Calculated properties

[GLLB-SC] TaN [I41md], +2% biaxial strain in the (001) plane (remark: doubtful): electron effective mass = 0.59 m_e
[SevenNet-l3i5 (machine-learned potential)] stannite SnHgCu2Se4, +3% [001] uniaxial strain: energy relative to the unstrained cell = 2.224 meV/atom, uniaxial stress, positive in tension = 0.966 GPa
[MACE-MPA-0 (machine-learned potential)] Ti2SrGeO6 [P4/mmm]: shear modulus (Hill average) = 84.38 GPa, Young's modulus (Hill average) = 217.1 GPa, elastic constant C11 = 289.3 GPa, elastic constant C12 = 108.0 GPa, elastic constant C13 = 107.7 GPa, elastic constant C33 = 299.7 GPa
[GW (G0W0 from PBE)] WO3 [Pm-3m]: computed band gap = 0.9 eV [lab value: WO3 (P21/c): band gap = 2.75 eV (crystalline)]
[PBEsol] CrGe2S3 [Immm], +2.4% [001] uniaxial strain: lattice constant a = 3.619 Å, lattice constant b = 5.223 Å, lattice constant c = 11.34 Å, density = 4.549 g/cm³, mean distance to the nearest neighbour = 2.548 Å, shortest distance from Ge to its first shell of neighbours = 2.610 Å
[HSE06] dibismuth triselenide [Pnma], under 1.5 GPa pressure: computed smallest direct gap = 1.352 eV [lab value: Bi2Se3 (trigonal layered, R-3m) at ambient pressure: band gap = 0.2 eV (optical measurement)]
[PBE] HgMg3O4 [P2/m]: elastic Debye temperature = 448.3 K
[HSE06] marcasite-type osmium diphosphide [Pnnm], -1% [100] uniaxial strain: computed smallest direct gap = 1.962 eV